First-principles data

At the HSE06, on the structure from r2SCAN+U, of the electrons alone, at long wavelengths level, Nb3V3O8 (space group P21/m) shows an index of refraction calculated with HSE06 of 3.202 and a HSE06 birefringence of 1.430.

At the r2SCAN+rVV10 level, cubic W3TaIn2O12 (space group Pn-3m, no. 224) shows a modulus of elasticity in shear of 107 GPa and a Young's modulus of elasticity of 280 GPa.

At the DFT-r2SCAN level, orthorhombic MoBe2O4 (space group Pnma, no. 62) shows a maximum atomic magnetic moment μ_max of 0.91 μB, a net magnetization of 0.00 T and a FM stabilisation energy against the most favourable competing order of -4 meV per magnetic atom.

At the r2SCAN+U level, triclinic Ti5Cr4GeO18 (space group P1, no. 1) shows an E_f of -2.8 eV per atom.

According to DFT-r2SCAN, orthorhombic ordered Sn0.75Ge0.25 (space group Pmc21, no. 26) has an E_f of 0.0 eV per atom.

According to DFT-r2SCAN, the (1 0 1) tetragonal NiCo2Fe surface (space group P4/mmm, no. 123) has an E_surf of 2.7 J m-2.

According to Boltzmann equation in PET-MAD, on a structure that the potential relaxed and DFT didn't, trigonal Cd3PbAgNaO6 (space group P3112, no. 151) (temperature: 300) has an orientationally averaged κ_ph at T = 300 K from the BTE with MLIP force constants of 2.25 W/mK, a lattice thermal conductivity (LTC) along the highest-LTC direction, MLFF-based BTE, 300 K of 2.34 W/mK, a Boltzmann-transport lattice thermal conductivity κ_l along the poorest-conducting direction at 300 K from a machine-learned force field of 2.09 W/mK, a max/min LTC anisotropy at 300 K (MLIP-BTE) of 1.12, a κ_L,avg (300 K, isotopically pure, BTE, MLIP) of 2.26 W/mK and a mean relative phonon linewidth at 300 K (BTE, machine-learning potential) of 5.26 %.

At the a learned potential, on a structure that the potential relaxed and DFT didn't level, Rh3VO7 (space group P-1) shows a mean atomic volume of the structure optimised with a machine-learned potential and not with DFT of 10.29 A^3/atom, a MLFF formation energy E_form of the MLFF-optimised structure without DFT re-optimisation of -1.277 eV per atom and a MLIP energy above competing phases (MLIP-relaxed structure, no DFT relaxation) of 70 meV per atom.

As measured, SnO2 (tetragonal, P42/mnm) has a formation enthalpy of -577.6 kJ/mol, or -1.995 eV/atom (298.15 K). According to DFT-r2SCAN, monoclinic tin dioxide (space group C2/m, no. 12) has an E_f of -1.8 eV per atom.

At the r2SCAN, of the electrons alone, at long wavelengths level, orthorhombic Al2AcN3 (space group Cmc21, no. 36) shows a refractive index anisotropy (Δn) of 0.120 and a refractive index of 2.383.

Experimentally, CuGeO3 (Pmma) has an optical gap of 3.5 eV (roughly, at an unstated temperature, from the absorption edge). At the r2SCAN+U level, orthorhombic copper germanate (space group Pmma, no. 51) shows a computed bandgap energy of 2.5 eV.

At the DFT-r2SCAN level, cubic MoTi7N8 (space group Fm-3m, no. 225) shows a theoretical density of 5.91 g cm⁻³, a crystal binding energy relative to isolated atoms of 6.53 eV per atom and a density of states at the Fermi energy of 0.403 per eV per atom.

At the anisotropic Eliashberg theory in r2SCAN level, monoclinic IrTb6Se5 (space group C2/m, no. 12) shows an anisotropic Migdal–Eliashberg critical temperature T_c calculated with r²SCAN of 0.9 K.

At the DFT-r2SCAN level, cubic Nb2TiCaBa4O12 (space group Fd-3m, no. 227) shows a theoretical density of 5.94 g cm⁻³, a decomposition energy ΔE_d (compound minus competing phases) of 9 meV per atom and a crystal binding energy relative to isolated atoms of 6.37 eV per atom.

At the r2SCAN, from the optical spectrum level, tetragonal Ta3Sr2KO9 (space group P4/mmm, no. 123) shows a Drude plasma frequency of 4.19 eV.

When LiSn (P2/m) is measured, the volume is 20.53 Å³/atom (diffraction). According to rev-vdW-DF2, LiSn (space group Cmcm) has a volume per atom of 22 A^3/atom.

At the Boltzmann equation in r2SCAN level, tetragonal copper zinc silicon selenide (space group I-4, no. 82) (temperature: 300) shows a Tr(κ_L)/3 (r2SCAN, T = 300 K) of 4.8 W/mK, a lattice thermal conductivity along the least conductive direction at 300 K (BTE, r2SCAN) of 4.75 W/mK, a lattice thermal conductivity anisotropy ratio κ_max/κ_min at 300 K (BTE, r2SCAN) of 1.01, an average relative linewidth ⟨Γ/ω⟩ at 300 K from the r2SCAN phonon Boltzmann equation of 2.29 % and a ratio of coherence conductivity κ_c to total lattice thermal conductivity κ_L at 300 K (BTE with the r2SCAN functional) of 2.52 %.

At the DFT-r2SCAN level, orthorhombic calcium gallate (space group Pmmn, no. 59) (spin-paired calculation) shows a theoretical density of 4.90 g cm⁻³ and a crystal binding energy relative to isolated atoms of 5.14 eV per atom.

According to the bands' velocities (r2SCAN, with PBEsol's spin-orbit correction), ThRhPd2 (space group P4/mmm) (spin-orbit: if heavy) has a r2SCAN plasma frequency of 4.31 eV.

At the DFT-r2SCAN level, orthorhombic Al7Ni6Tb2LiSi2 (space group Cmmm, no. 65) shows a room-temperature resistivity of 13 μΩ·cm.

According to evGW0 from r2SCAN, MgGa2GeN4 (space group Pmn21) has a minimum vertical QP gap in eigenvalue-only self-consistent GW with fixed W (evGW0) of 4.16 eV.

At the DFT-r2SCAN level, the (0 1 0) orthorhombic Ga2Sr2O5 surface (space group Pbca, no. 61) shows an E_surf of 1.2 J m-2.

According to r2SCAN+rVV10, orthorhombic ordered W0.5Mo0.5SeS (space group Pmc21, no. 26) has an E_f of -0.8 eV per atom.

Experimentally, Gd2O3 (Ia-3) has a density of 7.61 g/cm³. According to DFT-r2SCAN, monoclinic gadolinium oxide (space group C2/m, no. 12) has a theoretical density of 8.38 g cm⁻³, a decomposition energy ΔE_d (compound minus competing phases) of 32 meV per atom and a crystal binding energy relative to isolated atoms of 7.00 eV per atom.

According to DFT-r2SCAN, Y9HgTaMo5O32 (space group P2) has a net magnetization of 0.0 μ_B/atom.

According to r2SCAN+U, orthorhombic Cs7Cu7O16 (space group Cmcm, no. 63) has a r2SCAN+U BTE phonon MFP at 50% thermal conductivity accumulation at 300 K of 11.5 nm, a κ_l,avg (300 K, isotopically pure, BTE, r²SCAN+U) of 0.54 W/mK and a four-phonon scattering fraction for heat-carrying modes at 300 K from the Boltzmann transport equation with r2SCAN+U of 22.3 %.

At the DFT-r2SCAN level, orthorhombic RuTcY (space group Amm2, no. 38) shows a volume per atom of 18 A^3/atom.

According to DFT-r2SCAN, the (1 1 -1) monoclinic ThYB5 surface (space group P21/c, no. 14) has a vacuum work function of 2.8 eV.

According to DFT-HSE06, triclinic ordered CuIn0.5Al0.5Se0.5S1.5 (space group P1, no. 1) has a computed minimum direct band gap of 1.91 eV.

According to DFT-r2SCAN, the (0 0 1) orthorhombic UBiBaKO7 surface (space group Imma, no. 74) (remark: may be polar) has an E_surf of 0.9 J m-2.

According to DFT-HSE06, chalcopyrite zinc tin nitride (temperature: 300) has a c-axis κ_l at T = 300 K obtained by solving the BTE at the HSE06 level of 51.93 W/mK.

As measured, As2Se3 (phase not stated) has a formation enthalpy of -102.6 kJ/mol, or -0.2127 eV/atom. According to r2SCAN+rVV10, cubic arsenic triselenide (space group Ia-3, no. 206) has an E_f of 0.0 eV per atom.